rhombohedral Sr2Cu15Ga2 (space group R-3m) by r2SCAN meta-GGA -> Cu–Cu nearest-neighbor distance 2.47 Å, Ga–Ga nearest-neighbor distance 2.53 Å, distance between the nearest strontium and copper atoms 3.09 Å
monoclinic AuGaS2 (space group Cc) by r²SCAN + spin-orbit coupling -> energy separation of the spin-split valence bands 17 meV, coefficient α of the SOC-induced valence-band spin splitting 0.34 eV Å, spin splitting Δ_CB 35 meV, SOC-induced spin-splitting parameter α (conduction band) 0.79 eV Å
tetragonal HfPd14Zn (space group P4/mmm) by r2SCAN meta-GGA -> formation energy per atom -0.32 eV per atom
α-ZnC2O4·2H2O by r²SCAN+rVV10 -> V/N 8.9 Å³ per atom; vs observed: volume = 9.58 Å³/atom (293 K, diffraction)
monoclinic Re2NS2Cl11 (space group C2/c) by r²SCAN+rVV10 -> occupation n_5d per Re atom 5.0, centre of gravity of the occupied Re 5d states with respect to the top of the valence band -3.26 eV, occupation n_2p per N atom 3.2, centre of gravity of the occupied N 2p states with respect to the top of the valence band -5.35 eV, occupation n_3p per S atom 3.0, centre of gravity of the occupied S 3p states with respect to the top of the valence band -5.20 eV
rhombohedral Mg2InVO6 (space group R3) by r2SCAN meta-GGA -> m_n* parallel to the (001) plane 2.5 m₀, electron effective mass along c 4.1 m₀
monoclinic NaSc(SO4)2 (space group C2/m) by r2SCAN meta-GGA -> C11 74.0 GPa, C12 31.0 GPa, C13 10.9 GPa, C22 148 GPa, C23 24.6 GPa, C33 41.0 GPa
tetragonal CuAuGe (space group P4/nmm) by r2SCAN meta-GGA -> λ at the reflectance dip 650 nm, reflectance at the dip minimum 68 %